Benchmark for monoclinic AgSCN

### Volume
| source | value | notes |
|---|---|---|
| DFT-r2SCAN | 17.82 Å³/atom | calculated |
| DFT (LDA) | 16.2 Å³/atom | calculated |
| SevenNet-l3i5+D3(BJ) (machine-learned potential) | 17.12 Å³/atom | calculated |
| PET-OMat-S (machine-learned potential) | 20.4 Å³/atom | calculated |
| DFT-PBEsol | 17.25 Å³/atom | calculated |
| DFT-HSE06 | 19.48 Å³/atom | calculated |
| PET-MAD-S 1.6+D3(BJ) (machine-learned potential) | 17.57 Å³/atom | calculated |
| experiment | 18.00 Å³/atom | 293 K, diffraction |
| experiment | 17.71 Å³/atom | diffraction |

### Formation energy
| source | value | notes |
|---|---|---|
| DFT-HSE06 | 0.202 eV/atom | calculated |
| DFT-r2SCAN | 0.213 eV/atom | calculated |
| SevenNet-l3i5+D3(BJ) (machine-learned potential) | 0.181 eV/atom | calculated |
| DFT-PBEsol | 0.255 eV/atom | calculated |
| experiment | 88 kJ/mol, or 0.228 eV/atom | formation enthalpy, 298 K |
| experiment | 21.9 kcal/mol, or 0.237 eV/atom | formation enthalpy, calorimetry |
| experiment | 21.8 kcal/mol, or 0.236 eV/atom | formation enthalpy |

### Highest zone-center phonon (calculated without LO-TO splitting)
| source | value | notes |
|---|---|---|
| DFT-PBEsol | 2139 cm⁻¹ | calculated |
| DFT-r2SCAN | 2183 cm⁻¹ | calculated |
| experiment | 2150 cm⁻¹ | powder, Raman |

### Density
| source | value | notes |
|---|---|---|
| DFT-PBEsol | 3.971 g/cm³ | calculated |
| DFT-r2SCAN | 3.85 g/cm³ | calculated |
| experiment | 4 g/cm³ | - |
| experiment | 3.746 g/cm³ | - |